Computed values

Calculations on intermetallic Ag5Pt2 (space group I4/mmm) with MACE-MPA-0 (machine-learned potential) yield a heat of formation of 0.00 eV atom⁻¹. With SevenNet-l3i5 (machine-learned potential), we obtain for intermetallic Fe3InCd2 (space group P4/mmm) a heat of formation of 0.36 eV atom⁻¹. With r²SCAN, we obtain for intermetallic Sr12Ag2MgIn (space group Cmmm) a heat of formation of -0.12 eV atom⁻¹. With r²SCAN, we obtain for a freestanding sheet of rhenium molybdenum sulfide ReMoS4 a heat of formation of -0.65 eV atom⁻¹. With GGA-PBEsol, we obtain for palmierite-type K2PbMo2O8 a heat of formation of -2.02 eV atom⁻¹. Calculations on intermetallic ScNiCuAl (space group P-3m1) with DFT-LDA (remark: doubtful: it includes the strain energy of another functional's geometry) yield a heat of formation of -0.52 eV atom⁻¹. With MACE-MPA-0+D3(BJ) (machine-learned potential), we obtain for the cesium chromium sulfide Cs4CrS4 (space group I-42m) a heat of formation of -1.10 eV atom⁻¹. Calculations on intermetallic MgTiGa2 (space group P4/mmm) with optB88-vdW yield a heat of formation of -0.32 eV atom⁻¹. Calculations on the lithium niobium sulfide LiNbS2 (space group P-6m2) with MS2 yield a heat of formation of -1.40 eV atom⁻¹. With HSE, we obtain for Hf5TaNbC3 (space group P3m1) (remark: doubtful: it includes the strain energy of another functional's geometry) a heat of formation of -0.50 eV atom⁻¹. Calculations on ordered Hf0.75Ti0.25RhSi (space group Cc) with r²SCAN yield a heat of formation of -1.09 eV atom⁻¹. With HSE, we obtain for intermetallic MnIrPt6 (space group I4/mmm) (remark: doubtful: it includes the strain energy of another functional's geometry) a heat of formation of -0.29 eV atom⁻¹. Calculations on the sodium silver gold telluride Na2AgAuTe2 (space group Ama2) with AM05 (remark: doubtful: it includes the strain energy of another functional's geometry) yield a heat of formation of -0.48 eV atom⁻¹. With DFT-LDA, we obtain for the bismuth selenide Bi2Se (space group P-3m1) (remark: doubtful: it includes the strain energy of another functional's geometry) a heat of formation of -0.18 eV atom⁻¹. Calculations on the titanium tantalum selenide TiTaSe4 (space group C2/m) with r²SCAN+rVV10 yield a heat of formation of -1.12 eV atom⁻¹. Calculations on intermetallic RuFe3Al4 (space group P4/mmm) with PET-OMat-S (machine-learned potential) yield a heat of formation of -0.40 eV atom⁻¹. With r²SCAN-L, we obtain for the yttrium cobalt molybdenum oxide Y2CoMoO6 (space group R-3) (remark: not the ground state; doubtful: it includes the strain energy of another functional's geometry) a heat of formation of -2.59 eV atom⁻¹. Calculations on CoFe (space group R-3m) with DFT-LDA (remark: doubtful: it includes the strain energy of another functional's geometry) yield a heat of formation of 0.10 eV atom⁻¹. With r²SCAN, we obtain for Hf4Si2CP (space group P-3m1) a heat of formation of -0.85 eV atom⁻¹. Calculations on the lead tin zinc selenide PbSnZnSe3 (space group P21/m) with SOGGA yield a heat of formation of -0.46 eV atom⁻¹. With rMS-RPBEl, we obtain for the lanthanum antimonide LaSb2 (space group P4/nmm) (remark: doubtful: it includes the strain energy of another functional's geometry) a heat of formation of -0.81 eV atom⁻¹. Experimentally, LaSb2 (Cmce) has a formation enthalpy of -276 kJ/mol (300 K, direct-reaction isoperibol calorimetry). Calculations on intermetallic Ni3Al (space group Cmmm) with rSCAN (remark: doubtful: it includes the strain energy of another functional's geometry) yield a heat of formation of -0.33 eV atom⁻¹. When Ni3Al (Pm-3m) is measured, the formation enthalpy is -153 kJ/mol (298 K, Knudsen effusion mass spectrometry). Calculations on the lead tin mercury telluride Pb3SnHg2Te6 (space group P3m1) with OFR2 (remark: doubtful: it includes the strain energy of another functional's geometry) yield a heat of formation of -0.27 eV atom⁻¹. Calculations on TaWMo2Si2Ge6 (space group Imm2) with r²SCAN yield a heat of formation of -0.11 eV atom⁻¹. Calculations on intermetallic Zr2V3Cr (space group R-3m) with DFT-LDA (remark: doubtful: it includes the strain energy of another functional's geometry) yield a heat of formation of 0.03 eV atom⁻¹. With GGA-PBEsol, we obtain for intermetallic Y5CoHg4 (space group P4/mmm) a heat of formation of -0.50 eV atom⁻¹. Calculations on the rhodium telluride Rh3Te4 (space group C2/m) with DFT-LDA (remark: doubtful: it includes the strain energy of another functional's geometry) yield a heat of formation of -0.37 eV atom⁻¹. With PET-OMAD-S+D3(BJ) (machine-learned potential), we obtain for the silver lutetium telluride AgLuTe2 (space group R-3m) a heat of formation of -0.62 eV atom⁻¹. Calculations on CBrF3 (space group Cmc21) with r²SCAN+D3(BJ) yield a heat of formation of -1.45 eV atom⁻¹. Calculations on Mg2La3Sn (space group Cmmm) with BEEF-vdW yield a heat of formation of -0.35 eV atom⁻¹. With MS-B86bl, we obtain for TiPtIn (space group P63/mmc) a heat of formation of -0.63 eV atom⁻¹. With r²SCAN, we obtain for intermetallic Ni7Sn (space group P-6m2) (remark: doubtful) a heat of formation of 0.02 eV atom⁻¹.